Cu₂GeMnS₄ (I-42m) by PET-OMat-S (machine-learned potential) => formation energy -0.42 eV/atom
tantalum pentoxide (C2/m), [100] axis strained uniaxially by -1.2% by r2SCAN meta-GGA => volume 17.3 Å³/atom; vs observed: unstrained Ta2O5 (Pmmm): volume 12.73 Å³/atom (diffraction)
YScAl2N4 (I-4m2) by optB86b-vdW (remark: doubtful) => mean electron effective mass 0.37 m_e
C₈H₉NO (P-1) by r2SCAN+D3(BJ) => volume 8.8 Å³/atom; vs observed: volume 9.31 Å³/atom (153 K, diffraction)
CeF₈K₂Lu (P4/mmm) by DFT (PBEsol) => density 4.878 g/cm³, mean distance to the nearest neighbour 2.382 Å, lattice constant a 3.879 Å, lattice constant c 24.68 Å, mean distance from the Ce site to its 8 nearest neighbours 2.366 Å
C₆HfSi₂Zr₃ (P3m1) by PET-MAD-S 1.6 (machine-learned potential) => formation energy -0.19 eV/atom
Cd₃PbS₂Se₂ (P1), P1 configuration, 68% heteroatomic pairs by SevenNet-l3i5 (machine-learned potential) => transverse speed of sound in a polycrystal 1.218 km/s, elastic Debye temperature 132.5 K
InN₂Sc (P-3m1), P-3m1 configuration, 25% heteroatomic pairs by SevenNet-l3i5 (machine-learned potential) => volume 14.5 Å³/atom
BiMg₂O₆Y (R3) by DFT-LDA => mean electron effective mass 0.48 m_e
As₃Hf₈PPd₄ (Cm) by r2SCAN meta-GGA => density 11.93 g/cm³, mean distance to the nearest neighbour 2.620 Å, lattice constant a 10.76 Å, lattice constant b 7.501 Å, lattice constant c 7.759 Å, β of the conventional cell 110.3 °
Co₂La₆Mn (P-31m) by HISS => theoretical band gap 0.00 eV
AuMn₄Tb (F-43m) by HSE06 hybrid DFT (remark: not the ground state) => theoretical band gap 0.00 eV
Bi₂O₆PdSr (R3) by DFT (PBEsol) => lowest optical phonon at the zone centre (negative if imaginary) 80.05 cm⁻¹
S₈TaV₂W (P3m1) by rVV10 => volume 18.7 Å³/atom
CoFe₄Ni₃ (P4mm) by LAK => density of states within about 0.2 eV of the Fermi level 0.709 states/eV per atom, spin polarisation near the Fermi level -67.12 %, largest spin moment on one atom 2.887 μB
Hg₄SSe₃ (Cm) by HSE06+D3(BJ) => onset of strong absorption (10 per μm) 3.110 eV, refractive index at 589 nm 3.062, extinction coefficient at 589 nm 0.003, refractive index at 193 nm 1.482, extinction coefficient at 193 nm 2.136
Ge₂Ni₃SiZr₃ (P-62m) by DFT (PBEsol) => volume 15.0 Å³/atom
InRh₂V₂ (I4/mmm) by HSE06 hybrid DFT => density of states within about 0.2 eV of the Fermi level 0.428 states/eV per atom
Al₂Ba₂O₅ (P4/mmm), same cell size and shape as Ba₂Sc₂O₅ by r2SCAN meta-GGA => mean electron effective mass 0.35 m_e
Al₂AsGa₂Sb₃ (Fmm2), Aem2 ordering by HSE06 hybrid DFT => formation energy -0.32 eV/atom
AlAs₂Ga₃P₂ (R3m) by r2SCAN meta-GGA => lattice constant a 3.933 Å, lattice constant c 38.54 Å, density 4.322 g/cm³, mean distance to the nearest neighbour 2.386 Å
GaS (R-3m), at 1 GPa by MACE-MPA-0+D3(BJ) (machine-learned potential) => volume 21.4 Å³/atom; vs observed: GaS (P63/mmc) at ambient pressure: volume 21.57 Å³/atom (diffraction)
AgNi₂Sn (Ama2), P = 4 GPa by r2SCAN meta-GGA => volume 14.2 Å³/atom
bismuth antimonate (I4₁/amd) by DFT-LDA => theoretical smallest direct gap 2.372 eV
CsAsO2 (P3121) by DFT-LDA (remark: doubtful: the cell is unstable against strain in DFT) => shear modulus (Hill average) 11.56 GPa, Young's modulus (Hill average) 30.60 GPa, elastic constant C11 40.79 GPa, elastic constant C12 33.15 GPa, elastic constant C13 10.45 GPa, elastic constant C33 69.66 GPa
BaNiPb₂ (Cmcm) by DFT (PBEsol) => volume 27.3 Å³/atom
tungsten triselenide (P4/mbm) by HSE06@PBE => theoretical band gap 1.00 eV
AlNi₂Ta (P4/mmm) by HSEsol => lowest optical phonon at the zone centre (negative if imaginary) 143.5 cm⁻¹
C₁₂H₃₆Cl₁₂O₆S₆Tc₃ (P-1), P = 3 GPa by rVV10 (remark: doubtful) => mean electron effective mass 4.43 m_e
LiSc2Ni (P4/mmm) by BEEF-vdW => density of states within about 0.2 eV of the Fermi level 0.852 states/eV per atom, mean Fermi velocity 3.136 10⁵ m/s
S₂Se₂TiV (P-3m1) by rVV10 => Poisson's ratio (Hill average) 0.227
Mn₄SiV₃ (R-3m), [1-100] axis strained uniaxially by -1% by DFT (PBEsol) => net magnetic moment 0.11 μB/atom